Computed values

- alpha-SrSiO3 (C2/c): LDA lattice constant a 12.141 Å, lattice constant b 7.029 Å, lattice constant c 10.741 Å, cell angle β 111.60 degrees; vs measured: a = 12.305, b = 7.129, c = 10.861 Å (single crystal, single-crystal diffraction, on the paper's own axes)
- rhombohedral KIO3: BLYP lattice constant a 6.380 Å, lattice constant c 8.742 Å
- Re3B (Cmcm): HSE lattice constant a 2.885 Å, lattice constant b 9.315 Å, lattice constant c 7.252 Å; vs measured: a = 2.89, b = 9.313, c = 7.258 Å (diffraction, on the paper's own axes)
- ThSi2-type BaGe2 (I41/amd): MS2 lattice constant a 4.752 Å, lattice constant c 14.633 Å; vs measured: a = 4.755, c = 14.73 Å (alpha-ThSi2 type, high-pressure phase, X-ray diffraction)
- dimorphite (As4S3): PBE0 (remark: it relaxed far from the starting structure) lattice constant a 9.707 Å, lattice constant b 8.600 Å, lattice constant c 11.313 Å; vs measured: a = 9.12, b = 7.99, c = 10.1 Å (diffraction, on the paper's own axes)
- orthorhombic LaRh (Cmcm, #63): B3LYP lattice constant a 4.034 Å, lattice constant b 11.504 Å, lattice constant c 4.295 Å
- AlB2-type LuB2: LDA lattice constant a 3.181 Å, lattice constant c 3.621 Å; vs measured: a = 3.246, c = 3.704 Å (hexagonal)
- BaTe4O9 (C2/c): r²SCAN+D3 lattice constant a 19.445 Å, lattice constant b 4.504 Å, lattice constant c 23.182 Å, cell angle β 113.13 degrees
- monoclinic Rb2Zn3(SeO3)4 (P21/c, #14): B3LYP lattice constant a 14.375 Å, lattice constant b 7.332 Å, lattice constant c 15.281 Å, cell angle β 94.98 degrees
- orthorhombic BaSm2ZnO5 (Pnma, #62): r²SCAN lattice constant a 12.556 Å, lattice constant b 5.808 Å, lattice constant c 7.204 Å; vs measured: a = 12.575, b = 5.804, c = 7.198 Å (diffraction, on the paper's own axes)
- Cr3Si-type Nb3Al: vdW-DF-cx lattice constant a 5.152 Å; vs measured: a = 5.19 Å (powder)
- chalcostibite CuSbS2 (Pnma, #62): r²SCAN+D3 lattice constant a 6.034 Å, lattice constant b 3.766 Å, lattice constant c 14.373 Å; vs measured: a = 6.021, b = 3.802, c = 14.501 Å (orthorhombic chalcostibite, powder XRD, on the paper's own axes)
- K3SmAs2S8 (C2/c): LDA lattice constant a 10.122 Å, lattice constant b 18.259 Å, lattice constant c 8.563 Å, cell angle β 116.41 degrees
- chalcopyrite AgAlS2 (I-42d, #122): r²SCANh lattice constant a 5.732 Å, lattice constant c 10.334 Å; vs measured: a = 5.707, c = 10.28 Å (chalcopyrite, 298 K)
- half-Heusler GdPdBi: RPBE lattice constant a 6.848 Å; vs measured: a = 6.68 Å (single crystal, XRD on crystal facets)
- rhombohedral Sb (R-3m, #166): vdW-DF2 lattice constant a 4.470 Å, lattice constant c 13.283 Å; vs measured: a = 4.307, c = 11.273 Å (trigonal)
- ErVO4 (I41/amd): r²SCAN+D4 lattice constant a 7.042 Å, lattice constant c 6.224 Å; vs measured: a = 7.095, c = 6.271 Å (single crystal, single-crystal X-ray diffraction)
- zinc-blende ZnSe: OFR2 lattice constant a 5.630 Å; vs measured: a = 5.668 Å (sphalerite, 298 K)
- alpha-MnMoO4: optB88-vdW lattice constant a 10.472 Å, lattice constant b 9.471 Å, lattice constant c 7.148 Å, cell angle β 106.98 degrees; vs measured: a = 10.469, b = 9.516, c = 7.143 Å (single crystal, single-crystal X-ray diffraction, on the paper's own axes)
- monazite-type SrSeO4: r²SCAN lattice constant a 6.874 Å, lattice constant b 7.360 Å, lattice constant c 8.667 Å, cell angle β 127.00 degrees; vs measured: b = 7.34 Å (single crystal, single-crystal X-ray diffraction, on the paper's own axes)
- skutterudite CeOs4P12: PBE0 lattice constant a 8.050 Å; vs measured: a = 8.063 Å (filled skutterudite, LaFe4P12 type)
- tetragonal K2Ce(PO4)2 (I41/amd, #141): HSE lattice constant a 6.832 Å, lattice constant c 17.721 Å; vs measured: a = 7.032, c = 16.68 Å (diffraction)
- Ta2AlC MAX phase (P63/mmc, #194): vdW-DF3-opt2 lattice constant a 3.081 Å, lattice constant c 13.882 Å; vs measured: a = 3.07, c = 13.8 Å (MAX phase)
- vacancy-ordered double perovskite Cs2SnBr6: r²SCAN lattice constant a 10.989 Å; vs measured: a = 10.826 Å (cubic vacancy-ordered perovskite, powder XRD)